LDA run on FeRuBi2O6 (space group C2/m), 1.5 GPa finished: density of states N(E) averaged over approximately E_F ± 0.2 eV = 0.721 states/eV per atom, spin polarization near E_F = -35.30 %, maximum site-projected spin moment = 3.138 μB
r²SCAN run on TaNb7C4N4 (space group C2), +1.6% biaxial strain in the (001) plane finished: longest Ta bond length in the first coordination shell = 2.250 Å, strain perpendicular to the (001) plane = -1.207 %
GGA-PBEsol run on Tl3In3LuMg (space group P-4m2), under biaxial strain of -0.5% in the (001) plane finished: strain perpendicular to the (001) plane = 0.711 %
MACE-MPA-0+D3(BJ) (machine-learned potential) run on Ga3InB4O12 (space group R32), under biaxial strain of -0.8% in the (0001) plane finished: volume = 9.5 A^3/atom
GGA-PBEsol run on B2 PdAl, +1.6% axial strain along [110] at fixed cross-section finished: theoretical E_g = 0.00 eV
PBE+D3(BJ) run on iridium ditelluride (IrTe2) (space group P-3m1), ε_[11-20] = +1.5%, uniaxial finished: unit cell dimension a = 3.931 Å, cell length c = 5.271 Å, mass density = 10.42 g/cm3, average nearest-neighbor distance = 2.658 Å, shortest Ir–neighbor distance in the first coordination shell = 2.658 Å, longest Ir bond length in the first coordination shell = 2.661 Å; vs observed: unstrained IrTe2 (CdI2 type, P-3m1): a = 3.93 Å; unstrained IrTe2 (P-3m1): density 10.3 g/cm³ (X-ray density)
LDA run on Cd5SSe4 (space group R3m) finished: E_f = -0.55 eV/atom
SevenNet-0 (machine-learned potential) run on BaSrTa2O6 (space group Amm2) finished: E_f = -2.71 eV/atom
GFN1-xTB (tight binding) run on niobium diselenide (NbSe2), ultrathin sheet (remark: without LO-TO splitting) finished: highest-frequency Γ mode without LO–TO splitting = 267 cm⁻¹
PBEsol+D3(BJ) run on w-boron nitride (space group P63mc) finished: static dielectric constant ε_0 = 6.8; vs observed: BN (cubic): static permittivity 7.1 (polycrystal, 298 K, hot-pressed compact of crystallites, infrared reflectivity oscillator analysis)
r2SCAN+rVV10 run on ZnHg2S2Se (space group P3m1), ε_[1-100] = -3%, uniaxial finished: E_strain = 2.885 meV per atom, σ_uniaxial (tensile > 0) = -1.248 GPa
GGA-PBEsol run on WSSe, sheet finished: hole conductivity effective mass (directional harmonic mean) = 0.436 m0
RPBE run on Ir3TiO8 (space group Cmmm), ε_[001] = -1%, uniaxial (remark: doubtful: the average over energy may be far from the value at the Fermi level itself, and can even change the other way) finished: density of states N(E) averaged over approximately E_F ± 0.4 eV = 0.409 states/eV per atom
rev-vdW-DF2 run on Si5Ge4Sn (space group R3m), under biaxial strain of +0.8% in the (0001) plane finished: density of states N(E) averaged over approximately E_F ± 0.2 eV = 0.063 states/eV per atom
rigid-ion Morse (force field) run on STO (SrTiO3) (space group P4mm) (remark: doubtful) finished: volume = 12.1 A^3/atom; vs observed: SrTiO3 (Pm-3m): volume 11.91 Å³/atom (diffraction)
GGA-PBEsol run on chromium mononitride (CrN) (space group I4/mmm) finished: unit cell dimension a = 2.884 Å, cell length c = 4.059 Å, mass density = 6.493 g/cm3, average nearest-neighbor distance = 2.029 Å, shortest Cr–neighbor distance in the first coordination shell = 2.029 Å, longest Cr bond length in the first coordination shell = 2.039 Å; vs observed: CrN (B1, Fm-3m): density 6.1 g/cm³ (X-ray density)
GGA-PBE run on bismuth fluoride (BiF3) (space group Fm-3m) finished: theoretical E_g = 3.96 eV
PET-OMat-S (machine-learned potential) run on CuNiCo2 (space group I4/mmm) finished: E_f = 0.11 eV/atom
PBE+D3(BJ) run on In2AlGaP4 (space group P3m1) (remark: doubtful: it includes the strain energy of another functional's geometry) finished: E_f = -0.33 eV/atom
GGA-PBE run on TiZrSrBaO6 (space group Pmm2), +1.5% axial strain along [001] at fixed cross-section finished: m_e* = 0.69 m0
HSE06@PBE run on SrCdSbF (space group P4/nmm) finished: theoretical E_g = 1.36 eV
PW91 run on germanium monosulfide (GeS) (space group R3m) finished: volume = 20.8 A^3/atom; vs observed: GeS (Pnma): volume 20.48 Å³/atom (diffraction)
PET-OMat-S (machine-learned potential) run on V4HfN5 (space group I4/m) (remark: without LO-TO splitting) finished: highest-frequency Γ mode without LO–TO splitting = 688 cm⁻¹
LDA run on In2PAs (space group P3m1), -1.5% axial strain along [0001] at fixed cross-section (remark: without LO-TO splitting) finished: highest-frequency Γ mode without LO–TO splitting = 319 cm⁻¹
LDA+SOC run on rock-salt lanthanum antimonide (space group Fm-3m) finished: density of states N(E) averaged over approximately E_F ± 0.2 eV = 0.162 states/eV per atom, average Fermi velocity = 4.451 10⁵ m/s
PBE+D3 run on Cd3MgTe4 (space group P3m1), ε_[11-20] = +2%, uniaxial finished: theoretical E_g = 1.12 eV
GGA-PBEsol run on GeSi2O6 (space group C2), under biaxial strain of +2.4% in the (001) plane finished: E_strain = 3.269 meV per atom, avg. in-plane stress (+ = tension) = 1.642 GPa
PBE+D4 run on LaSbN2Cl2 (space group Pmm2) finished: volume = 22.5 A^3/atom
PBE0+SOC run on B8 barium monoxide finished: theoretical direct band gap = 4.559 eV; vs observed: BaO (NaCl type, Fm-3m): smallest direct gap 3.98 eV (single crystal, 2 K, direct gap at X point)
PET-OMAD-S (machine-learned potential) run on In2Al2NAs2Sb (space group Pmm2) (remark: without LO-TO splitting) finished: highest-frequency Γ mode without LO–TO splitting = 460 cm⁻¹
SevenNet-l3i5 (machine-learned potential) run on Ni2ReSi (space group Fm-3m) (remark: without LO-TO splitting) finished: highest-frequency Γ mode without LO–TO splitting = 175 cm⁻¹
GGA-PBEsol run on CaSrO2 (space group R-3m), 4 GPa finished: bulk modulus K = 125 GPa